First-principles data

HISS gives Zr3TaW8 (space group P3m1) a DOS within ~0.4 eV of E_F of 0.344 states/eV per atom and a formation energy referenced to the P63/mmc phases of TaW2 and ZrW2 of -15.34 meV atom⁻¹.
r2SCAN predicts that MoRh5Ga4(101) surface (space group P4/mmm) (11.3 Å film) has a DOS within ~0.2 eV of E_F of 0.494 states/eV per atom.
r2SCAN predicts that the (110) surface of Pd4Cu5 (space group I4/mmm) (17.0 Å film) has a DOS within ~0.2 eV of E_F of 0.490 states/eV per atom.
r²SCAN+D3(BJ) gives a two-dimensional (2D) nanosheet of SnSSe (space group P2/m) (2 layers) an EA of 5.22 eV.
EAM (force field) gives CuAl11(100) surface (space group C2/m) (7.2 Å film) a surface energy of 0.93 J m⁻².
BEEF-vdW gives Ti5Zn2Al(100) surface (space group I4/mmm) (9.9 Å film) (remark: doubtful: it includes the strain energy of another functional's geometry) a surface energy of 1.82 J m⁻².
r²SCAN+D3(BJ) predicts that BiSbSe3 (space group Pmn21) has a unit-cell parameter a of 4.052 Å, a b lattice parameter of 12.06 Å and a lattice constant c of 11.53 Å.
PBEsol gives neutral interstitial Sc (Sc_{i}) in ScPt2Sn (space group P63/mmc) (32-atom cell) a DOS within ~0.4 eV of E_F of 0.342 states/eV per atom.
PBEsol gives Ti2SnN(11-20) surface (space group R3m) (7.7 Å film) an electron work function of 3.66 eV.
r2SCAN predicts that Ga on the Sn site (Ga_{Sn}) in Ba3SnN (space group Pm-3m) (1 in 8) has a unit-cell parameter a of 5.534 Å, a mean distance between the dopant and its 12 nearest neighbours of 3.975 Å and a per-atom volume change ΔV/V_0 of 0.030 %.
LDA predicts that pyrite-type iron ditelluride(001) surface (space group Pa-3) (9.3 Å film) has a theoretical energy gap of 0.15 eV. In experiments on bulk FeTe2 (Pnnm), the band gap is 0.35 eV (electrical transport).
SevenNet-0 (machine-learned potential) gives Ti9InGa2N3 (space group P-3m1) an elastic-constant Debye temperature T_D of 458.4 K.
r2SCAN gives CrCo7 (space group Fm-3m) a unit-cell parameter a of 7.078 Å.
r²SCAN+SOC gives a neutral vacancy on the W sublattice (V_{W}) (next to 6 Ta and 2 W) in Ta2W3 (space group R-3m) (35-atom cell) a DOS within ~0.4 eV of E_F of 0.526 states/eV per atom.
HSE06 gives the (010) surface of Na3LiWO5 (space group P-1) (11.4 Å film) an ionisation energy of 5.35 eV.
PBEsol predicts that DyRh2Si2 (space group I4/mmm) has a DOS within ~0.4 eV of E_F of 1.229 states/eV per atom, a spin polarisation near the Fermi level of -65.94 % and a largest local spin magnetic moment μ_spin of 4.648 μ_B. In experiments on it, the ordered moment is 9.9 μB (for Dy, neutron powder diffraction).